Relaxed structures from a DFT study of B on Ti's site in BaTiO3 (P4mm)

They can include metastable forms and reference structures, such as a clean host or a free molecule. Learned potentials proposed many of the starting structures, and made any amorphous part.

A periodic cell (BBa12O36Ti11, charge +1), relaxed in r2SCAN with forces of up to 0.15 eV/Å left:
60
Lattice="-3.972 -7.944 -4.1134 3.972 -7.944 4.1134 -7.944 3.972 4.1134" pbc="T T T"
Ti -6.064 -5.997 -2.146
O -3.901 -9.869 -1.966
O -5.944 -7.982 -1.984
O -2.631 -6.607 -2.026
O -7.921 -6.008 -1.985
O -3.952 -5.955 -2.034
Ba -0.071 -7.889 -0.073
Ba -3.9 -4.053 -0.066
Ba -3.991 -11.929 0.047
O -1.959 -9.909 0.041
Ba -3.968 -7.908 0.018
Ba -11.894 -3.975 0.008
Ba -7.936 -3.974 -0.021
O -2.001 -13.957 0.113
O -5.96 -5.947 0.113
O -1.939 -2.057 0.148
O -5.914 -2.028 0.091
O -5.936 -9.923 0.166
O -9.942 -5.951 0.167
O -1.952 -5.94 0.36
B -9.556 -1.626 1.493
Ti -2.006 -9.936 1.947
O -8.223 -2.041 1.919
Ti -5.864 -2.036 1.922
Ti -5.992 -9.953 2.045
Ti -9.926 -6.242 2.011
Ti -5.954 -5.976 1.966
Ti -1.912 -2.007 1.987
O -1.943 -11.977 2.09
O -7.921 -9.959 2.129
O 0.082 -10.014 2.091
O -3.884 -9.945 2.066
O -1.922 -8.012 2.136
O 2.004 -8.01 2.101
O -5.975 -7.88 2.078
O -8.023 -5.88 2.113
Ti -1.975 -5.936 2.088
O 1.994 -4.049 2.106
O -6.001 -3.937 2.12
O -3.985 -2.017 2.101
O -5.98 -0.042 2.134
O -5.937 -11.928 2.155
O 0.053 -5.997 2.184
O -3.987 -5.931 2.154
O -1.926 -3.946 2.21
Ba -3.891 -7.923 4.025
Ba -7.997 -0.11 4.015
O -5.814 -9.778 4.112
Ba -7.926 -8.007 4.116
Ba 0.025 -8.012 4.097
Ba -3.965 -3.966 4.112
Ba -3.955 -0.056 4.098
O -5.963 -5.951 4.192
O -5.992 -2.034 4.242
O -1.958 -5.973 4.292
O -5.878 -8.13 6.012
Ti -5.983 -6.037 6
Ti -2.05 -6 6.129
Ti -6.008 -2.134 6.094
O -3.958 -5.99 6.226

A periodic cell (BBa12O36Ti11, charge +1), relaxed in r2SCAN with forces of up to 0.16 eV/Å left:
60
Lattice="-3.972 -7.944 -4.1134 3.972 -7.944 4.1134 -7.944 3.972 4.1134" pbc="T T T"
B -2.57 -5.392 -2.638
Ti -2.22 -10.169 -2.291
Ti -6.03 -5.93 -2.155
O -3.735 -5.941 -2.101
O -3.97 -9.839 -2.003
O -5.9 -7.918 -2.013
O -7.901 -5.934 -1.999
Ba -0.144 -11.776 -0.113
Ba -3.934 -4.013 -0.061
Ba -7.942 -3.901 -0.068
Ba -4.016 -11.909 0.048
Ba -3.904 -7.887 -0.046
O -1.972 -13.889 0.112
Ba 0.022 -7.855 0.074
O -5.914 -5.95 0.112
O -5.897 -2.028 0.071
O -1.971 -2.031 0.08
O -5.949 -9.885 0.156
O -2.066 -9.932 0.18
O -1.992 -6.005 0.318
Ti -5.979 -2.045 1.944
Ti -2.039 -1.985 1.929
O 1.857 -12.086 1.953
Ti -5.976 -9.912 1.97
Ti -2.007 -9.879 2.017
Ti -5.788 -5.929 1.977
O -5.985 -11.859 2.149
O -1.945 -11.943 2.112
O -7.974 -9.905 2.131
O 0.029 -9.932 2.091
O 2.01 -7.986 2.124
O -6.077 -7.857 2.129
Ti -1.912 -5.943 2.078
O -8.172 -5.758 2.098
O -9.125 -4.599 2.095
O -5.889 -4.005 2.124
O 1.927 -4.033 2.085
O -7.728 -2.02 2.11
O -3.88 -1.974 2.129
O -5.9 0.028 2.087
O -4.02 -9.885 2.159
O -1.978 -7.976 2.196
O -3.975 -5.988 2.17
O 0.023 -5.99 2.177
O -1.935 -3.948 2.157
Ba -8.07 -0.156 3.945
Ba -7.944 -11.873 4.089
Ba -0.006 -7.956 4.125
Ba -3.947 -3.957 4.115
Ba -3.941 0.004 4.054
O -6.069 1.894 4.132
Ba -4.018 -8.007 4.153
O -5.989 -5.934 4.207
O -1.998 -5.945 4.263
O -5.92 -1.999 4.263
O -6.063 -9.858 4.377
Ti -6.015 -5.918 6.044
Ti -2.074 -6.025 6.107
Ti -5.93 -2.028 6.089
O -4.009 -6.025 6.194

A periodic cell (BBa12O36Ti11, charge -1), relaxed in r2SCAN with forces of up to 0.16 eV/Å left:
60
Lattice="-3.972 -7.944 -4.1134 3.972 -7.944 4.1134 -7.944 3.972 4.1134" pbc="T T T"
B -2.576 -5.359 -2.611
Ti -6.022 -5.946 -2.143
O -3.789 -5.846 -2.109
O -2.083 -4.137 -2.117
O -1.974 -8.176 -2.016
O -5.868 -7.901 -2.015
O -7.872 -5.936 -1.994
Ba -3.892 -7.896 -0.096
Ba -3.94 -4.016 -0.029
Ba -11.891 -3.925 0.024
O -1.967 -13.889 0.113
O -5.918 -9.915 0.125
O -5.888 -5.966 0.083
Ba -8.031 -3.893 0.081
O -5.885 -2.016 0.079
O -1.966 -2.036 0.076
O -2.021 -9.948 0.167
O -1.986 -5.978 0.309
Ti -5.991 -9.885 1.941
Ti -10 -5.96 1.891
Ti -5.963 -5.937 1.946
Ti -1.98 -2.047 1.939
Ti -2.04 -9.953 2.029
O -7.893 -6.002 2.037
Ti -5.949 -1.981 1.959
O -1.958 -11.914 2.135
O -7.91 -9.942 2.108
O 0.035 -9.938 2.101
O -5.931 -7.972 2.112
O 2.015 -8.001 2.119
Ti -2.031 -6.017 2.072
O -5.874 -4.023 2.099
O 1.98 -4.048 2.083
O 0.005 -2.057 2.084
O -7.711 -2.013 2.117
O -3.861 -1.978 2.129
O -5.873 0.005 2.099
O -5.955 -11.92 2.155
O -3.972 -9.949 2.174
O -1.975 -7.977 2.19
O -3.965 -6.001 2.182
O 0.049 -6.005 2.152
O -1.968 -3.962 2.162
Ba -8.064 -7.829 3.967
Ba -8.029 -3.923 4.009
Ba -8.02 -0.111 4.018
Ba 0.005 -7.953 4.117
Ba -3.976 -3.975 4.104
Ba -0.02 -3.976 4.115
Ba -3.951 0.003 4.066
O -5.972 1.925 4.137
Ba -4.016 -7.99 4.156
O -5.979 -5.957 4.219
O -5.917 -2.021 4.233
O -1.965 -5.952 4.275
O -6.069 -9.812 4.396
Ti -2.063 -5.96 6.137
Ti -6.036 -5.889 6.059
Ti -6 -1.961 6.074
O -3.968 -6.026 6.212

A periodic cell (BBa26O78Ti25, charge +1), relaxed in r2SCAN:
130
Lattice="11.9159 3.972 0 0 11.9159 -4.1134 3.972 0 12.3402" pbc="T T T"
O 5.989 13.887 -4.06
Ti 1.802 9.679 -2.24
Ti 9.965 9.939 -2.195
Ti 6.088 9.973 -2.15
Ti 9.862 13.907 -2.177
O 1.971 7.866 -2.004
O 5.826 8.007 -1.989
O 7.931 9.919 -2.022
O 11.882 9.928 -2.04
O 3.793 10.095 -1.959
O 2.857 11.274 -1.991
O 6.01 11.881 -1.996
O 9.947 11.919 -2.023
O 8.029 13.914 -1.995
O 11.937 13.971 -2
Ba 11.782 8.029 -0.137
Ba 3.904 3.895 0.028
Ba 7.913 3.968 -0.042
Ba 3.94 7.941 0.004
Ba 7.896 7.94 -0.025
Ba 7.951 11.927 -0.003
Ba 11.86 11.907 0.002
O 1.941 5.944 0.103
O 5.92 5.956 0.11
O 9.919 5.968 0.093
O 5.942 9.937 0.117
O 9.885 9.936 0.114
Ba 4.021 11.998 0.114
O 9.948 13.908 0.12
O 1.926 9.884 0.158
O 1.876 2.022 0.302
B 1.386 2.533 1.5
Ti 5.921 1.968 1.938
Ti 1.91 6.002 1.938
Ti 9.839 5.96 1.935
O 1.836 3.783 1.97
Ti 5.878 5.915 1.951
O 12.115 5.962 2.016
Ti 5.929 9.915 1.969
Ti 9.884 9.925 1.967
Ti 1.95 9.962 1.974
Ti 9.925 13.914 1.959
O 4.185 1.968 2.134
O 6.013 3.996 2.092
O 9.979 4.003 2.099
O 3.929 5.882 2.092
O 7.974 5.965 2.08
O 1.963 7.876 2.111
O 5.93 7.921 2.109
O 9.949 7.92 2.097
O 3.962 9.906 2.113
O 7.938 9.897 2.114
O 11.897 9.912 2.096
O 5.968 11.898 2.132
O 9.915 11.895 2.111
O 11.9 13.88 2.136
O 13.884 15.846 2.165
Ba 3.89 3.864 4.009
Ba 7.948 3.964 4.081
Ba 11.96 4.021 4.068
Ba 3.946 7.913 4.075
Ba 7.923 7.927 4.079
Ba 11.926 7.888 4.058
Ba 3.958 11.892 4.106
Ba 7.935 11.904 4.09
Ba 11.882 11.905 4.093
O 5.938 5.92 4.194
O 9.956 5.948 4.2
O 5.943 9.922 4.227
O 9.909 9.907 4.213
O 13.875 9.859 4.185
O 9.907 13.905 4.24
O 13.885 13.878 4.221
O 6.002 1.988 4.26
O 1.977 1.929 4.399
Ti 5.93 5.912 6.029
Ti 13.868 9.887 6.033
Ti 5.965 1.994 6.09
Ti 9.927 5.952 6.052
Ti 5.93 9.881 6.069
Ti 9.907 9.916 6.054
Ti 9.916 13.898 6.089
Ti 13.882 13.887 6.056
O 7.952 1.982 6.241
O 5.955 3.963 6.221
O 9.931 3.968 6.212
O 3.955 5.933 6.188
O 7.932 5.945 6.193
Ti 13.881 5.954 6.156
O 5.939 7.922 6.184
O 9.91 7.935 6.213
O 3.951 9.923 6.195
O 7.921 9.925 6.218
O 11.896 9.918 6.202
O 5.931 11.934 6.242
O 9.915 11.91 6.195
O 13.88 11.9 6.188
O 11.903 13.903 6.204
O 3.989 1.979 6.277
O 11.874 5.95 6.264
O 13.88 7.953 6.251
Ba 3.914 7.879 8.108
Ba 7.932 11.976 8.149
Ba 3.954 3.958 8.177
Ba 7.948 3.958 8.195
Ba 11.883 3.964 8.22
Ba 7.947 7.918 8.157
Ba 11.885 7.934 8.199
Ba 11.904 11.921 8.156
O 5.951 1.981 8.345
O 5.947 5.929 8.337
O 5.88 9.832 8.279
O 13.871 9.93 8.319
O 13.906 13.897 8.323
O 13.872 5.95 8.363
O 9.889 5.964 8.364
O 9.905 9.94 8.352
Ti 5.927 1.955 10.158
Ti 5.98 5.866 10.169
Ti 9.89 5.943 10.203
Ti 13.871 5.948 10.196
O 3.946 1.999 10.327
O 7.899 1.995 10.35
O 5.923 3.961 10.344
O 9.904 3.981 10.338
O 13.881 3.976 10.335
O 7.911 5.929 10.346
O 11.871 5.985 10.345
O 13.857 7.958 10.309
Ba 15.867 3.994 12.296

A periodic cell (BBa12O36Ti11, charge +1), relaxed in HSE06 with forces of up to 0.11 eV/Å left:
60
Lattice="-3.972 -7.944 -4.1134 3.972 -7.944 4.1134 -7.944 3.972 4.1134" pbc="T T T"
B -2.595 -5.372 -2.641
Ti -6.049 -5.922 -2.171
O -3.755 -5.916 -2.099
O -3.966 -9.835 -1.999
O -5.896 -7.912 -2.011
O -7.891 -5.929 -1.991
Ba -0.159 -11.764 -0.117
Ba -3.9 -7.896 -0.058
Ba -3.931 -4.013 -0.09
Ba -7.952 -3.913 -0.068
O -1.984 -13.881 0.134
Ba -4.02 -11.903 0.053
Ba 0.025 -7.859 0.052
O -5.889 -5.956 0.145
O -5.883 -2.041 0.083
O -1.972 -2.031 0.096
O -5.943 -9.881 0.193
O -2.074 -9.936 0.235
O -1.983 -6.021 0.331
Ti -10.177 -6.209 1.778
O 1.845 -12.073 1.95
Ti -5.961 -2.065 1.916
Ti -2.038 -1.992 1.901
Ti -5.978 -9.922 1.97
Ti -2.022 -9.872 2.021
Ti -5.748 -5.942 1.967
O -1.957 -11.943 2.129
O -7.983 -9.905 2.14
O 0.039 -9.921 2.093
O 2.012 -7.981 2.116
O -6.078 -7.844 2.147
Ti -1.893 -5.95 2.062
O -8.224 -5.747 2.106
O -9.151 -4.616 2.092
O -5.862 -4.016 2.128
O 1.928 -4.029 2.09
O -7.676 -2.019 2.12
O -3.857 -1.967 2.14
O -5.89 0.033 2.076
O -5.995 -11.843 2.16
O -4.027 -9.883 2.193
O -1.974 -7.982 2.214
O -3.966 -6.002 2.174
O 0.026 -6.002 2.171
O -1.924 -3.949 2.159
Ba -8.084 -0.171 3.905
Ba -3.913 -0.003 4.031
Ba -7.96 -11.856 4.079
Ba -0.008 -7.953 4.117
Ba -3.926 -3.958 4.1
O -6.089 1.873 4.117
Ba -4.034 -8.021 4.152
O -5.997 -5.918 4.222
O -1.989 -5.935 4.282
O -5.911 -2.004 4.28
O -6.079 -9.843 4.4
Ti -6.027 -5.891 6.016
Ti -2.09 -6.053 6.088
Ti -5.922 -2.017 6.063
O -4.002 -6.036 6.183

A periodic cell (BBa12O36Ti11, charge +1), relaxed in DD-RSH-CAM with forces of up to 0.12 eV/Å left:
60
Lattice="-3.972 -7.944 -4.1134 3.972 -7.944 4.1134 -7.944 3.972 4.1134" pbc="T T T"
B -2.609 -5.357 -2.659
Ti -6.053 -5.92 -2.173
O -3.76 -5.898 -2.116
O -3.963 -9.849 -2.012
O -5.89 -7.911 -2.018
O -7.89 -5.935 -1.984
Ba -0.17 -11.753 -0.123
Ba -3.893 -7.901 -0.064
Ba -3.923 -4.024 -0.098
Ba -7.949 -3.915 -0.053
Ba 0.012 -7.853 0.032
O -1.989 -13.878 0.142
Ba -4.021 -11.902 0.063
O -5.868 -2.049 0.085
O -1.969 -2.035 0.097
O -5.935 -9.876 0.215
O -5.882 -5.962 0.163
O -2.078 -9.932 0.273
O -1.984 -6.022 0.356
Ti -10.185 -6.222 1.743
O 1.837 -12.072 1.936
Ti -5.935 -2.077 1.912
Ti -2.02 -2.004 1.891
Ti -5.977 -9.921 1.982
Ti -2.021 -9.872 2.044
Ti -5.722 -5.945 1.975
O -1.959 -11.951 2.14
O -7.988 -9.894 2.138
O 0.045 -9.918 2.091
O 2.011 -7.979 2.11
Ti -1.886 -5.959 2.076
O -8.272 -5.737 2.099
O -9.205 -4.624 2.093
O -5.85 -4.017 2.125
O 1.919 -4.03 2.077
O -7.651 -2.029 2.115
O -3.845 -1.968 2.134
O -5.888 0.035 2.065
O -5.995 -11.829 2.169
O -4.025 -9.882 2.212
O -1.971 -7.981 2.23
O -6.071 -7.832 2.152
O -3.952 -6.002 2.187
O 0.027 -6.005 2.17
O -1.924 -3.945 2.157
Ba -8.097 -0.192 3.884
Ba -3.899 -0.011 4.024
Ba -7.967 -11.845 4.069
Ba 0 -7.951 4.116
Ba -3.916 -3.949 4.106
O -6.098 1.865 4.096
Ba -4.033 -8.024 4.163
O -6.001 -5.908 4.219
O -1.983 -5.929 4.287
O -5.912 -2.007 4.29
O -6.094 -9.83 4.391
Ti -6.032 -5.879 6.008
Ti -2.096 -6.065 6.089
Ti -5.927 -2.012 6.062
O -4.005 -6.035 6.171

A periodic cell (BBa12O36Ti11, charge -1), relaxed in r2SCAN with forces of up to 0.31 eV/Å left:
60
Lattice="-3.972 -7.944 -4.1134 3.972 -7.944 4.1134 -7.944 3.972 4.1134" pbc="T T T"
B -2.571 -6.553 -2.611
O -2.08 -7.774 -2.124
O -3.778 -6.059 -2.111
Ti -6.013 -5.966 -2.148
O -1.959 -11.858 -2.004
O -3.934 -9.918 -2.007
O -5.911 -7.922 -1.989
O -7.865 -5.93 -1.999
Ba -3.895 -4.037 -0.096
Ba -3.961 -11.894 0.004
Ba -7.925 -7.932 -0.015
Ba -3.943 -7.909 -0.019
Ba -7.96 -3.937 0.019
O -1.963 -13.888 0.113
O -5.926 -9.908 0.136
O -1.994 -9.885 0.118
O -9.937 -5.965 0.086
O -5.903 -5.967 0.124
O -5.87 -2.003 0.063
O -1.996 -1.971 0.124
O -1.988 -5.958 0.307
Ti -9.975 -6.025 1.939
Ti -5.938 -2.011 1.936
Ti -5.998 -9.946 1.958
Ti -2.003 -9.888 1.999
Ti -5.958 -5.94 2.005
Ti -2.01 -1.995 1.973
O -5.924 -11.899 2.12
O -1.9 -11.941 2.11
O 2.002 -11.682 2.103
O -7.915 -9.913 2.112
O -0.01 -9.857 2.076
O 1.99 -7.869 2.09
Ti -2.033 -5.957 2.075
O -7.954 -5.893 2.082
O -5.872 -3.985 2.091
O -7.698 -1.969 2.108
O -3.881 -1.963 2.146
O -5.875 0.048 2.099
O -3.955 -9.938 2.158
O -5.951 -7.959 2.159
O -1.991 -7.956 2.183
O -3.972 -5.978 2.188
O 0.045 -5.927 2.15
O -1.961 -3.94 2.17
Ba -8.027 -3.886 4.008
Ba -8.025 -0.075 4.014
Ba -7.919 -7.964 4.131
Ba -0.001 -7.937 4.1
O -5.99 -5.891 4.148
Ba -3.976 -3.957 4.094
Ba -4.067 -8.031 4.194
O -1.95 -5.945 4.246
O -5.921 -1.954 4.235
O -6.066 -10.046 4.389
Ti -6.049 -5.957 6.015
Ti -2.035 -5.978 6.092
Ti -6.006 -2.01 6.073
O -3.922 -5.925 6.168
Ba -4.081 -4.067 8.086
